DFT results

Formula; Symmetry; System; Functional; Remark; Result; experiment
CdSiN2; P-6m2; -; MACE-MPA-0 (machine-learned potential); -; volume 13.7 Å³/atom; -
Y6InBN8; C2/m; -; LDA; -; mean electron mass 0.27 m_e; -
fluorite-type CoSi2; Fm-3m; -; LDA; -; energy of formation -0.61 eV/atom; formation enthalpy = -24.6 kcal/mol, or -0.356 eV/atom (298 K)
HfSr2O4; I4/mmm; in the Sr2TiO4 lattice; GGA-PBEsol; -; lowest optical phonon at the zone centre (negative if imaginary) 78.50 cm⁻¹; -
Tl2CaSi2; P4mm; biaxial ε∥ = -1%, (110) plane; GGA-PBE; doubtful; density of states within about 0.2 eV of the Fermi level 0.278 states/eV per atom; -
HfSeTe; -; sheet; RPBE; -; electron affinity 4.57 eV; -
Ga2NiO4; R3m; -; PBE+U; -; net moment 0.00 μB/atom; -
gamma-Ge3N4; -; -; PET-MAD-S 1.6 (machine-learned potential); -; volume 9.9 Å³/atom; -
FeSi-type RuSi; -; -; r²SCAN; -; calculated smallest direct gap 0.423 eV; band gap = 0.26 eV (electrical transport)
CuPdCoFe; Pmmm; -; GGA-PBE; -; net moment 1.23 μB/atom; -
Sn2NiCu2Ag3; Pmm2; biaxial ε∥ = -2.25%, (001) plane; r²SCAN+rVV10; -; density of states within about 0.2 eV of the Fermi level 0.329 states/eV per atom; -
Th2Sb2SeS; P21/m; at 3 GPa; r²SCAN; -; density of states within about 0.4 eV of the Fermi level 0.494 states/eV per atom; -
MoWN2; P-3m1; -; SevenNet-0 (machine-learned potential); without LO-TO splitting; top optical phonon 716 cm-1; -
FeLa2LiO6; R-3; -; WC+U; -; largest spin moment on one atom 2.688 μB; -
KBBF (KBe2BO3F2); R32; -2.25% biaxial strain in the (0001) plane; GGA-PBE; -; strain normal to the (0001) plane 2.450 %; -
WTaSe4; P-6m2; biaxial ε∥ = +1%, (0001) plane; r²SCAN; -; density of states within about 0.2 eV of the Fermi level 0.411 states/eV per atom; -
SnSe2; -; sheet, +1.5% biaxial strain in its plane; HSE; -; calculated band gap 1.56 eV; -
InLiBa2O4; P4/mmm; -; HSE06@PBE; -; calculated smallest direct gap 3.409 eV; -
Hf4ZrN5; I4/m; -; GGA-PBE; doubtful; density of states within about 0.2 eV of the Fermi level 0.308 states/eV per atom; -
Nb2Pd3Se8; Pbam; -; PBE0; -; calculated band gap 1.78 eV; -
NiCoSi4; R-3m; -; r²SCAN; -; density of states within about 0.4 eV of the Fermi level 0.188 states/eV per atom; -
Pb2ZnCuO6; R3; -; MACE-MPA-0 (machine-learned potential); -; energy of formation -1.01 eV/atom; -
ZrSSe; -; 2D form, under an in-plane biaxial strain of +1%; optB88-vdW; -; "hole mass (harmonic mean over directions) 0.219 m_e; energy relative to the unstrained cell 2.068 meV/atom; mean in-plane stress, positive in tension 0.834 N/m"; -
Fe2Pt3Ni3; P4mm; -0.75% biaxial strain in the (001) plane; EAM (force field); -; volume 12.2 Å³/atom; -